DFT results

Task: estimate the vdW-DF-cx result for PdNiGeSi (P21/m) (+4.5% biaxial strain parallel to (001), zero out-of-plane strain).
Answer: N(E) within ~0.2 eV of EF 0.380 states/eV per atom

Task: estimate the DFT (PBE) result for CoSnH3 (Cmcm) (under uniaxial strain of +1.5% in the [001] direction).
Answer: N(E) within ~0.2 eV of EF 0.404 states/eV per atom

Q: What does optB86b-vdW give for SrSn2Si2 (P-3m1)?
A: The N(E) within ~0.2 eV of EF is 0.259 states/eV per atom.

Task: estimate the DFT (PBE) result for VFe3N (P4/mmm) (remark: doubtful).
Answer: N(E) within ~0.2 eV of EF 0.921 states/eV per atom, spin polarization near the Fermi level -37.06 % and maximum local spin moment 2.663 μ_B

Q: What does r2SCAN meta-GGA give for Ir3Co7 (P3m1) (at a pressure of 2.5 GPa)?
A: The N(E) within ~0.2 eV of EF is 0.865 states/eV per atom, the spin polarization near the Fermi level is -38.04 % and the maximum local spin moment is 2.014 μ_B.

Q: What does DFT (PBEsol) give for AlBNSb (Cm) (-2.25% [010] uniaxial strain, lateral dimensions fixed)?
A: The N(E) within ~0.2 eV of EF is 0.303 states/eV per atom.

Q: What does DFT (PBEsol) give for NaSb (P4/mmm) (at the lattice parameters of NaBi)?
A: The N(E) within ~0.2 eV of EF is 0.414 states/eV per atom and the Fermi-surface average of vF is 9.597 10⁵ m/s.

Task: estimate the DFT (PBE) result for Fe7Co (Im-3m) (-2% uniaxial strain along [110]).
Answer: N(E) within ~0.2 eV of EF 0.756 states/eV per atom, spin polarization near the Fermi level 25.21 %, maximum local spin moment 2.440 μ_B, strain energy Es 3.578 meV/atom and tension-positive uniaxial stress -4.682 GPa

Task: estimate the DFT (PBEsol) result for ZrNiAl (P-62m) ((0001) plane strained biaxially by -4.5%).
Answer: N(E) within ~0.2 eV of EF 0.805 states/eV per atom and mean in-plane stress σ∥ (positive = tensile) -1.923 GPa

Task: estimate the PW91 result for NbP (Fm-3m).
Answer: N(E) within ~0.2 eV of EF 0.773 states/eV per atom

In experiments on CrAs (MnP type), the ordered moment is 1.7 μB (for Cr, double-helix order).
Task: estimate the DFT (PBE) result for NiAs-type CrAs (P63/mmc).
Answer: N(E) within ~0.2 eV of EF 0.539 states/eV per atom, Fermi-surface average of vF 4.294 10⁵ m/s, spin polarization near the Fermi level 21.78 % and maximum local spin moment 2.752 μ_B

Task: estimate the DFT (PBE) result for CoAg2Cu5 (P3m1) (under uniaxial strain of -0.75% in the [1-100] direction).
Answer: N(E) within ~0.2 eV of EF 0.490 states/eV per atom, spin polarization near the Fermi level -36.75 %, maximum local spin moment 1.729 μ_B, strain energy Es 0.334 meV/atom and tension-positive uniaxial stress -0.995 GPa

Task: estimate the revTPSS result for Au3In2Sn (C2/m).
Answer: N(E) within ~0.2 eV of EF 0.293 states/eV per atom

Experimentally, MnSb (P63/mmc) has an ordered moment of 3.3 μB (NiAs type, powder, for Mn, 293 K, magnetic form factor extrapolated to zero scattering vector, neutron diffraction).
Task: estimate the DFT (PBEsol) result for NiAs-type MnSb (P63/mmc).
Answer: N(E) within ~0.2 eV of EF 0.875 states/eV per atom, Fermi-surface average of vF 3.164 10⁵ m/s, spin polarization near the Fermi level -31.74 % and maximum local spin moment 2.722 μ_B

Q: What does DFT (PBE) give for Ta3Mo3N4 (P4mm) (+1% uniaxial strain along [110])?
A: The N(E) within ~0.2 eV of EF is 0.347 states/eV per atom, the strain energy Es is 2.143 meV/atom and the tension-positive uniaxial stress is 5.541 GPa.

Task: estimate the WC result for C15 CaAl2 (+3% biaxial strain parallel to (001), zero out-of-plane strain).
Answer: N(E) within ~0.2 eV of EF 0.470 states/eV per atom

Task: estimate the DFT-LDA result for LuCuSn (P63mc).
Answer: N(E) within ~0.2 eV of EF 0.154 states/eV per atom

As measured, MnB2 (P6/mmm) has an ordered moment of 2.6 μB (powder, for Mn, neutron diffraction).
Task: estimate the r2SCAN meta-GGA result for MnB2 (P6/mmm) (remark: not the ground state).
Answer: N(E) within ~0.2 eV of EF 0.413 states/eV per atom, Fermi-surface average of vF 3.454 10⁵ m/s, spin polarization near the Fermi level 48.21 % and maximum local spin moment 2.846 μ_B

Task: estimate the DFT (PBE) result for YScIn2N4 (I4/mmm) (+4.5% shear strain between [001] and [100]) (remark: doubtful).
Answer: N(E) within ~0.2 eV of EF 0.013 states/eV per atom

Task: estimate the MS2 result for TaP (P-6m2).
Answer: N(E) within ~0.2 eV of EF 0.141 states/eV per atom

Task: estimate the SCAN result for TaNbSe8 (P422) ((001) plane strained biaxially by +1.6%).
Answer: N(E) within ~0.2 eV of EF 0.251 states/eV per atom

Task: estimate the r²SCAN+rVV10 result for a 2D slab of NbMoS3Se (uniaxially strained by -1.5% along a shortest lattice vector).
Answer: N(E) within ~0.2 eV of EF 0.436 states/eV per atom

Q: What does WC give for Ge3C (P-4m2)?
A: The N(E) within ~0.2 eV of EF is 0.127 states/eV per atom.

Task: estimate the DFT (PBE) result for BaSrNb2O6 (Fm-3m) ((001) plane strained biaxially by -2.25%).
Answer: N(E) within ~0.2 eV of EF 0.238 states/eV per atom, strain energy Es 18.05 meV/atom and mean in-plane stress σ∥ (positive = tensile) -9.578 GPa

Task: estimate the LAK result for PtCo2Si6 (Immm).
Answer: N(E) within ~0.2 eV of EF 0.257 states/eV per atom

Task: estimate the WC result for TaRuIrCo (Pmmm) (at a pressure of 7.5 GPa).
Answer: N(E) within ~0.2 eV of EF 0.834 states/eV per atom and Fermi-surface average of vF 3.986 10⁵ m/s

Task: estimate the DFT (PBEsol) result for TiTaCN (R3m).
Answer: N(E) within ~0.2 eV of EF 0.315 states/eV per atom and Fermi-surface average of vF 7.088 10⁵ m/s

Task: estimate the PW91 result for L12 TaIr3.
Answer: N(E) within ~0.2 eV of EF 0.378 states/eV per atom, Fermi-surface average of vF 6.043 10⁵ m/s, modulus of rigidity (Hill average) 199.9 GPa, isotropic Young's modulus in the Voigt–Reuss–Hill (VRH) scheme 497.6 GPa, second-order elastic constant C11 517.7 GPa and second-order elastic constant C12 227.7 GPa

Task: estimate the DFT (PBE) result for TaSi3C2Ge2 (P3m1) (at a pressure of 4 GPa).
Answer: N(E) within ~0.2 eV of EF 0.238 states/eV per atom

Task: estimate the DFT (PBE) result for Sn2CGe (P3m1).
Answer: N(E) within ~0.2 eV of EF 0.234 states/eV per atom

Task: estimate the PBEsol+SOC result for Cu.
Answer: N(E) within ~0.2 eV of EF 0.301 states/eV per atom and Fermi-surface average of vF 10.97 10⁵ m/s

Q: What does SCAN give for TiIr2PtSi4 (Pm)?
A: The N(E) within ~0.2 eV of EF is 0.454 states/eV per atom.